When NbMoAl4 [F222] is calculated with DFT (LDA), the mean density of states in a window of roughly ±0.2 eV centred on EF is 0.836 states/eV per atom. As measured, unstrained NbN (P-6m2) has a volume of 10.44 Å³/atom (diffraction). When WC-type niobium(III) nitride (-3% isotropic strain within the (0001) plane) is calculated with DFT-r2SCAN, the cell volume per atom is 10.3 Å^3/atom. When YZnSn [Imma] is calculated with PET-OMat-S (machine-learned potential), the compression modulus is 60 GPa. We ran DFT-PBEsol on niobium(IV) sulfide (NbS2) [R3m] (at a pressure of 8 GPa) (remark: doubtful: it includes the strain energy of another functional's geometry) and found that its H − H(2H, trigonal prismatic) is -13.88 meV per atom. We ran DFT-HSE06 on ordered In0.75Ga0.25Te0.5Se0.5 [P3m1] (under biaxial strain of +1.5% in the (0001) plane, other dimensions fixed) and found that its calculated E_gap is 0.65 eV. We ran DFT-PBE on ordered BaZr0.5Ti0.5O3 [Pmm2] (-3% isotropic strain within the (001) plane) and found that its effective mass of electrons is 0.69 m₀. When Al3P2As [P3m1] is calculated with DFT-r2SCAN, the compression modulus is 85 GPa. We ran PET-OMAD-S (machine-learned potential) on Zn3GaN [Pm-3m] and found that its Hill shear modulus is 11.49 GPa, its Young's modulus (Voigt–Reuss–Hill average) is 33.17 GPa, its C11 is 109.3 GPa, its C12 is 92.11 GPa, its C44 is 13.97 GPa and its Voigt-Reuss-Hill Poisson ratio ν_VRH is 0.444. When In8P5As3 [Pm] is calculated with GFN1-xTB (tight binding), the cell volume per atom is 27.1 Å^3/atom. When sodium bismuth disulfide (NaBiS2) [R-3m] (+0.8% isotropic strain within the (0001) plane) is calculated with r2SCAN+D3(BJ), the energy relative to the unstrained structure is 0.856 meV per atom and the average of the two in-plane principal stresses (tension taken as positive) is 0.818 GPa. When CdS5 [Pmn21] is calculated with PBE+D3(BJ), the calculated lowest direct band-gap energy E_dir is 0.953 eV. When YMnSi [P4/nmm] is calculated with MACE-MPA-0 (machine-learned potential), the cell volume per atom is 18.7 Å^3/atom. We ran PBE+U on Pb2FeSi2O7 [P-421m] and found that its largest single-site spin moment (m_max) is 3.730 Bohr magnetons. When CaHgAs [P63/mmc] is calculated with DFT-PBEsol, the mass per unit volume is 7.445 g cm⁻³, the average nearest-neighbour interatomic distance is 2.935 Å, the a-axis length is 4.782 Å, the unit cell dimension c is 7.109 Å and the average nearest-neighbor distance at the 3-coordinate Hg site is 2.761 Å. We ran PET-OMat-S+D3(BJ) (machine-learned potential) on W2MoSi6 [C222] (at a pressure of 5 GPa) (remark: without LO-TO splitting) and found that its maximum zone-center phonon frequency (no LO-TO splitting) is 453 1/cm. When bismuth(III) bromide (BiBr3) [P6322] (under biaxial strain of -4.5% in the (0001) plane, other dimensions fixed) is calculated with GLLB-SC, the effective mass of electrons is 0.57 m₀. We ran DFT-PBE on La2YLuO6 [P3m1] (-0.5% uniaxial strain along [0001]) and found that its effective mass of electrons is 1.09 m₀. When Zn3SeTe2 [I-4m2] (+2.4% uniaxial strain along [001]) is calculated with mBJ, the harmonic mean of the directional hole effective masses is 0.329 m₀. When LiSi2 [P-3m1] is calculated with PBE+SOC, the calculated E_gap is 0.00 eV. When B2NSb [P-6m2] is calculated with DFT (LDA), the frequency of the lowest Γ-point optical mode (negative values denote imaginary frequencies) is -359.5 1/cm. When TiNbGe2 [Amm2] (-0.75% isotropic strain within the (100) plane) is calculated with DFT-PBE, the total density of states (TDOS) at EF is 0.439 states/eV per atom, the average vF is 5.790 10⁵ m/s, the energy relative to the unstrained structure is 1.502 meV per atom and the average of the two in-plane principal stresses (tension taken as positive) is -1.664 GPa. When chalcopyrite cadmium germanium diarsenide is calculated with PET-OMat-S (machine-learned potential), the frequency of the lowest Γ-point optical mode (negative values denote imaginary frequencies) is 39.38 1/cm. When W2PtNi [Pmmm] (+1% isotropic strain within the (001) plane) is calculated with DFT-PBE, the longest Ni–X distance (X = first-shell neighbor) is 2.749 Å and the out-of-plane strain ε⊥ for the (001) orientation is -0.623 %. When CsCl-type AlPd is calculated with PET-OMAD-S (machine-learned potential) (remark: without LO-TO splitting), the maximum zone-center phonon frequency (no LO-TO splitting) is 236 1/cm.